compound  symmetry  functional  remark  ΔE_f [eV/atom]  expt.
Pt3Fe  C2/m  SevenNet-0 (machine-learned potential)  -  -0.09  Pt3Fe (Pm-3m): formation enthalpy -82.6 kJ/mol, or -0.214 eV per atom (give or take 0.024)
LaCuAl3  I4mm  revPBE  -  -0.48  -
barium aluminum niobate (Ba2AlNbO6)  Fm-3m  PBE  -  -2.92  -
CdHfCl6  R-3m  LDA  doubtful: it includes the strain energy of another functional's geometry  -1.65  -
CoPt2Ni9  P4/mmm  PET-OMat-S (machine-learned potential)  -  -0.04  -
SbNbC2  P63mc  r2SCAN  doubtful: it includes the strain energy of another functional's geometry  0.60  -
B6N5Sb  Cm  rev-vdW-DF2  -  -0.71  -
CrCoB8  C2/m  PBE  -  -0.13  -
ordered RuGe0.25Si0.75  R3  PET-OMAD-S+D3(BJ) (machine-learned potential)  -  -0.68  -
Pt2IrNiSi4  Pm  MACE-MPA-0 (machine-learned potential)  -  -0.64  -
HfNbN2  Cm  LDA  doubtful: it includes the strain energy of another functional's geometry  -1.78  -
ZrTaSi  Pnma  AM05  -  -0.81  -